formula, symmetry, system, theory, remark, result, expt.
HfRu2IrO8, Pmmm, -, DFT-PBEsol, -, mean density of states in a window of roughly ±0.4 eV centred on EF 0.562 states/eV per atom, -
pyrite PdSe2, -, -3% uniaxial strain along [111], DFT-PBEsol, -, mean density of states in a window of roughly ±0.4 eV centred on EF 0.556 states/eV per atom; E(ε) − E(0) 4.081 meV atom⁻¹; axial stress under uniaxial loading (tensile positive) -2.259 GPa, -
CoNiGeSi, Pm, +2% biaxial strain in the (001) plane, DFT (LDA), -, mean density of states in a window of roughly ±0.4 eV centred on EF 0.406 states/eV per atom; E(ε) − E(0) 8.837 meV atom⁻¹; mean biaxial stress (tension positive) 5.705 GPa, -
TiTa5Ru6, P2/m, -3% biaxial strain in the (010) plane, AM05, -, mean density of states in a window of roughly ±0.4 eV centred on EF 0.618 states/eV per atom, -
Fe2CoCu, P4/mmm, -, BLYP, -, mean density of states in a window of roughly ±0.4 eV centred on EF 0.818 states/eV per atom; spin polarization near the Fermi level -26.90 %; largest atomic spin magnetic moment 2.528 Bohr magnetons, -
Co2Al5, P63/mmc, -, DFT-PBE, -, mean density of states in a window of roughly ±0.4 eV centred on EF 0.273 states/eV per atom, -
TiTaAlC, P-6m2, -, RPBE, -, mean density of states in a window of roughly ±0.4 eV centred on EF 0.334 states/eV per atom, -
MoReS2Te2, Imm2, -1.2% biaxial strain in the (001) plane, WC, -, mean density of states in a window of roughly ±0.4 eV centred on EF 0.400 states/eV per atom, -
TaMoPt4Si6, Pm, +0.8% uniaxial strain along [001], DFT-PBE, -, mean density of states in a window of roughly ±0.4 eV centred on EF 0.236 states/eV per atom; E(ε) − E(0) 0.738 meV atom⁻¹; axial stress under uniaxial loading (tensile positive) 1.905 GPa, -
Ti2TaNi2Al11, P4mm, +1% biaxial strain in the (100) plane, DFT-PBEsol, -, mean density of states in a window of roughly ±0.4 eV centred on EF 0.408 states/eV per atom, -
ZrWC, Fmmm, -, r2SCAN+rVV10, -, mean density of states in a window of roughly ±0.4 eV centred on EF 0.487 states/eV per atom, -
Cd3Sn2MgO6, P4mm, -, DFT (LDA), doubtful, mean density of states in a window of roughly ±0.4 eV centred on EF 0.081 states/eV per atom, -
Ni2AlO4, Fd-3m, -, AM05, -, mean density of states in a window of roughly ±0.4 eV centred on EF 0.517 states/eV per atom; spin polarization near the Fermi level 76.24 %; largest atomic spin magnetic moment 1.136 Bohr magnetons, -
Ca5Si3, I4/mcm, -, DFT (r2SCAN), doubtful, mean density of states in a window of roughly ±0.4 eV centred on EF 0.352 states/eV per atom, -
Zn6B2C3O3, Pmm2, at 3 GPa, DFT-PBE, -, mean density of states in a window of roughly ±0.4 eV centred on EF 0.183 states/eV per atom, -
ScBa2Ag3O7, Pmmm, at 8 GPa, DFT-PBEsol, -, mean density of states in a window of roughly ±0.4 eV centred on EF 0.151 states/eV per atom, -
Si3C2Ge, P63mc, -, rev-vdW-DF2, "doubtful: the average over energy may be far from the value at the Fermi level itself, and can even change the other way", mean density of states in a window of roughly ±0.4 eV centred on EF 0.271 states/eV per atom, -
AuCu5Sn6, C2/m, +3% biaxial strain in the (010) plane, BLYP, -, mean density of states in a window of roughly ±0.4 eV centred on EF 0.392 states/eV per atom, -
Nb3CN2, P-3m1, -, DFT (LDA), -, mean density of states in a window of roughly ±0.4 eV centred on EF 0.429 states/eV per atom, -
Na2W3O9, P-3m1, -, DFT-PBEsol, -, mean density of states in a window of roughly ±0.4 eV centred on EF 0.163 states/eV per atom, -
MoReSe4, P21/m, -, r2SCAN+rVV10, -, mean density of states in a window of roughly ±0.4 eV centred on EF 0.301 states/eV per atom, -
NbVW2Ge4Si4, Pmmm, +2.25% shear strain between [010] and [100], DFT-PBE, -, mean density of states in a window of roughly ±0.4 eV centred on EF 0.317 states/eV per atom; E(ε) − E(0) 1.273 meV atom⁻¹; shear stress σs 1.477 GPa, -
KTiH3, Pm-3m, -, LDA (VWN), not the ground state; doubtful, mean density of states in a window of roughly ±0.4 eV centred on EF 0.683 states/eV per atom, -
RuCo3Si8, Cmmm, -, r2SCAN+rVV10, -, mean density of states in a window of roughly ±0.4 eV centred on EF 0.358 states/eV per atom, -
TiTaC2, P2/m, -1.5% uniaxial strain along [001], DFT-PBE, -, mean density of states in a window of roughly ±0.4 eV centred on EF 0.291 states/eV per atom, -
TiFe2Co2Ni7, P-4m2, on the lattice of MnFe2Co2Ni7, vdW-DF-cx, -, mean density of states in a window of roughly ±0.4 eV centred on EF 0.841 states/eV per atom; spin polarization near the Fermi level -36.62 %; largest atomic spin magnetic moment 2.747 Bohr magnetons, -
C14 Laves phase TiFe2, P63/mmc, -2.4% biaxial strain in the (0001) plane, DFT (r2SCAN), doubtful, mean density of states in a window of roughly ±0.4 eV centred on EF 0.780 states/eV per atom; spin polarization near the Fermi level -8.79 %; largest atomic spin magnetic moment 1.909 Bohr magnetons, "TiFe2 (P63/mmc): ordered moment 1.4 μB (for Fe, the largest, on the 6h site, at 4 K)"
TaWMoP3, P-6m2, P-6m2 order with 0% unlike pairs, RPBE, -, mean density of states in a window of roughly ±0.4 eV centred on EF 0.372 states/eV per atom, -
AlB5N5P, P3m1, -, r2SCAN+D3(BJ), -, mean density of states in a window of roughly ±0.4 eV centred on EF 0.143 states/eV per atom, -
Se2MoO9, P-3m1, -, DFT-PBE, doubtful, mean density of states in a window of roughly ±0.4 eV centred on EF 0.430 states/eV per atom, -
ordered Cu2Sb0.25As0.75, Amm2, +1% biaxial strain in the (010) plane, DFT-PBEsol, -, mean density of states in a window of roughly ±0.4 eV centred on EF 0.315 states/eV per atom, -
WNb3Se2Te6, P3m1, -, rVV10, doubtful, mean density of states in a window of roughly ±0.4 eV centred on EF 0.657 states/eV per atom, -